First-principles data

With HSE, we obtain for NaGeS2 (P2/m) a computed electronic band gap of 2.05 eV.
Calculations on BeIr$_2$SrB (I4mm) with r²SCAN yield a density ρ of 9.49 g/cm^3, an energy relative to the most stable decomposition products of 10 meV atom⁻¹, an E$_{coh}$ of 5.82 eV/atom and a Fermi-level density of states of 0.21 per eV per atom.
With r²SCAN, we obtain for Cu$_4$CoGe (P2$_1$/m) a formation energy per atom of 0.06 eV/atom.
Calculations on the (100) surface of α-GeSe (Pnma) with r²SCAN+D4 yield a valence band maximum below the vacuum level of 5.01 eV. In the lab, it shows an ionisation energy of 5.12 eV (orthorhombic layered, (100) face, UPS).
With HSE, we obtain for ZnNa$_4$TeO$_6$ (C2/m) an average volume per atom of 11.9 A^3/atom.
With r²SCAN, we obtain for Al$_4$Sc$_6$B$_9$ (P3m1) a formation energy per atom of -0.72 eV/atom.
With r²SCAN, we obtain for TaMgNdPbO$_6$ (R3) a formation energy per atom of -2.90 eV/atom.
With r²SCAN, we obtain for Mg$_6$YLi (P-43m) (remark: the magnetic order is undecided) a magnetization M of 0.08 μB per atom.